DFT results

With r2SCAN, we obtain for tetragonal Nb4VN5 [I4/mmm] a mean atomic volume of 10 Å³ per atom.
Calculations on alpha-elemental tin with LDA yield a mean atomic volume of 33 Å³ per atom. In the lab, Sn (Fd-3m) shows a volume of 34.19 Å³/atom (diffraction).